Calculated properties

* HfPd₉Zn₂ (space group No. 123), Mg substitutional on Zn, sublattice concentration 1/4: PET-OMat-S (machine-learned potential) substitution energy -0.65 eV
* Cu₂ZnSiS₃Se (space group No. 8), Co substitutional on Cu, sublattice concentration 1/8: GGA-PBEsol net spin moment of the cell 2 μB, largest spin moment on one atom 1.534 μB
* (110)-oriented Y₂PtAl surface (space group No. 123), d_slab = 7.5 Å: r²SCAN work function 3.61 eV
* GaAl₃As₄ (space group No. 121), Hg substitutional on Al (site 1 of 2), sublattice concentration 1/12: HSE calculated widest gap near the Fermi level 1.762 eV, calculated gap between filled and empty levels 0.000 eV [experiment: undoped Ga0.25Al0.75As (alloy, F-43m): band gap = 2.0 eV (300 K, indirect, Schottky barrier photoresponse)]
* In₂Ga₂Al₃Sb₇ (space group No. 1), As substitutional on Sb (site 3 of 7), sublattice concentration 1/14: r²SCAN lattice constant a 4.409 Å, lattice constant b 7.628 Å, lattice constant c 13.24 Å, mean distance from the doped site to its 4 nearest neighbours 2.560 Å, change in volume per atom -1.572 %
* (112̄0)-oriented Ti₃AsSe₃ surface (space group No. 176), d_slab = 9.8 Å: r²SCAN+SOC density of states within about 0.2 eV of the Fermi level 0.538 states/eV per atom
* W₂Mo (space group No. 139): HSE03 density of states within about 0.2 eV of the Fermi level 0.402 states/eV per atom, mean Fermi velocity 8.035 10⁵ m/s
* Te₄O₉ (space group No. 148): r²SCAN (remark: doubtful: it includes the strain energy of another functional's geometry) formation energy -1.03 eV/atom
* AgC4N3 (space group Ima2), Pt substituting for Ag, 1 in 6: OFR2 (remark: doubtful: it includes the strain energy of another functional's geometry) substitution energy 1.08 eV
* Sc₂InAlN₄ (space group No. 123): GGA-PBEsol electron effective mass 0.27 m_e
* LaRh4In6 (space group I-42m): BEEF-vdW (remark: doubtful: it includes the strain energy of another functional's geometry) formation energy -0.40 eV/atom
* Heusler MnFe₂Si, Y substitutional on Mn, sublattice concentration 1/8: GGA-PBEsol density of states within about 0.4 eV of the Fermi level 0.727 states/eV per atom, spin polarisation near the Fermi level 72.68 %, net spin moment of the cell 20 μB, largest spin moment on one atom 2.560 μB
* Cs₂AgAuCl₂Br₄ (space group No. 139), I substitutional on Cl, sublattice concentration 1/8: AM05 (remark: doubtful: it includes the strain energy of another functional's geometry) substitution energy 0.49 eV
* (101̄0)-oriented Ca₃Pd₂In₃Ge surface (space group No. 189), d_slab = 6.6 Å: HSE calculated band gap 0.00 eV
* Ge3N4 (space group I41/amd), Bi substituting for Ge (4-fold site), 1 in 12: LDA (remark: doubtful) net spin moment of the cell 0.163 μB, largest spin moment on one atom 0.033 μB
* TaSe₂ (space group No. 166), two-dimensional (2D) nanosheet, 4-layer slab: rVV10 cleavage energy 0.48 J/m2
* V₇Cr (space group No. 139), Nb substitutional on Cr, sublattice concentration 1/4: LDA density of states within about 0.4 eV of the Fermi level 1.544 states/eV per atom
* FeZnO₃ (space group No. 148), Ga substitutional on Zn, sublattice concentration 1/8: r²SCAN+rVV10 net spin moment of the cell 32.99 μB
* GaAl₂N₃ (space group No. 157), P substitutional on N (next to 2 Al and 2 Ga), sublattice concentration 1/18: DD-r²SCANH calculated widest gap near the Fermi level 4.442 eV, calculated gap between filled and empty levels 4.442 eV [experiment: GaAl2N3 (alloy, P63mc): band gap = 4.87 eV (film, optical transmittance and reflectance)]
* (100)-oriented RbKCaH₄ surface (space group No. 107), d_slab = 11.0 Å: HSE12s (remark: doubtful: it includes the strain energy of another functional's geometry) surface energy 0.28 J/m2
* Sr₄SnO₆ (space group No. 167): HSE calculated widest gap near the Fermi level 4.728 eV, calculated gap between filled and empty levels 4.728 eV
* WMo5N6 (space group R32): LDA density of states within about 0.4 eV of the Fermi level 0.557 states/eV per atom
* OsSi₂ (space group No. 64): r²SCAN+rVV10 formation energy -0.48 eV/atom [experiment: formation enthalpy = -114.7 kJ/mol]
* MoW₃Si₄Ge₄ (space group No. 71): optPBE-vdW calculated band gap 0.00 eV